First-principles data

Task: estimate the DFT (PBEsol) result for Cr3TaNb2C6 [P-6].
Answer: volume per atom 10.6 A^3/atom

Task: estimate the DFT (PBE) result for intermetallic LuTiNi11 [Imm2].
Answer: volume per atom 12.2 A^3/atom

Q: What does DFT (PBEsol) give for indium gallium aluminum nitride (In2GaAlN4) [C2] (remark: doubtful: it relaxed to a cell whose proportions differ from the given one's by over 8%)?
A: The volume per atom is 13.0 A^3/atom.

Experiment gives unstrained C (Fd-3m) a volume of 5.67 Å³/atom (diffraction).
Q: What does PET-MAD-S 1.6 (machine-learned potential) give for diamond (C) (ε_[001] = +1.5%, uniaxial)?
A: The volume per atom is 5.7 A^3/atom.